Compound, Space group, Method, Volume [Å³/atom], expt.
K2SeBr6, Fm-3m, DFT-r2SCAN, 32.1, volume = 30.91 Å³/atom (diffraction)